{"formula": "InIrPa", "sg": "Pnma", "case": "no spin", "xc": "r2SCAN meta-GGA", "bulk modulus [GPa]": 131}
{"formula": "Mn2O5", "sg": "Cmmm", "xc": "r2SCAN+U", "formation energy [eV/atom]": -1.12}
{"formula": "LaB3O6", "sg": "P63", "xc": "r2SCAN meta-GGA", "shear modulus [GPa]": 74, "Young's modulus [GPa]": 191}
{"formula": "Pt3Cd", "sg": "I4/mmm", "xc": "r2SCAN meta-GGA", "volume [Å³/atom]": 16.1}
{"formula": "Be2NiB2", "sg": "P4/mbm", "xc": "DFT (PBE)", "volume [Å³/atom]": 7.7}
{"formula": "KLaTe2", "sg": "R-3m", "xc": "r2SCAN meta-GGA", "volume [Å³/atom]": 39.3, "experiment": "volume = 38.36 Å³/atom (diffraction)"}
{"formula": "ErPdSi", "sg": "Imm2", "xc": "DFT (PBE)", "formation energy [eV/atom]": -0.99}
{"formula": "Sn2Ga2BaCs", "sg": "P63/mmc", "xc": "r2SCAN meta-GGA", "volume [Å³/atom]": 35.0}
{"formula": "RePb2O4F3", "sg": "Pmn21", "xc": "r2SCAN+rVV10", "volume [Å³/atom]": 15.7}
{"formula": "TaTl3S4", "sg": "R32", "xc": "HSE06 hybrid DFT", "calculated band gap [eV]": 3.41, "experiment": "TaTl3S4 (I-43m): band gap = 2.7 eV (optical absorption edge)"}
{"formula": "BePt2Mn", "sg": "I4/mmm", "xc": "r2SCAN meta-GGA", "volume [Å³/atom]": 13.3}
{"formula": "Zr3N3I2", "sg": "Immm", "xc": "r2SCAN+rVV10", "formation energy [eV/atom]": -1.53}